First-principles data

When AlScN2 in No. 160 (uniaxial strain ε = +0.5% along [1-100]) is calculated with GGA-PBEsol, the volume is 12.4 Å³ per atom.
We ran DFT-LDA on SnPtMgLi in No. 216 and found that its volume is 16.0 Å³ per atom. Experiment gives it a volume of 16.36 Å³/atom (diffraction).
When BAlN2 in No. 156 is calculated with GGA-PBEsol, the mh* (harmonic average over directions) is 0.836 mₑ, the Voigt–Reuss–Hill shear modulus is 143.8 GPa, the aggregate Young's modulus Y (VRH) is 362.5 GPa, the C11 is 438.6 GPa and the C12 is 160.3 GPa.
We ran PBEsol+D3 on wurtzite GaN in P63mc (-2.25% biaxial strain in the (0001) plane) and found that its volume is 11.3 Å³ per atom. In experiments on unstrained GaN (P63mc), the volume is 11.52 Å³/atom (diffraction).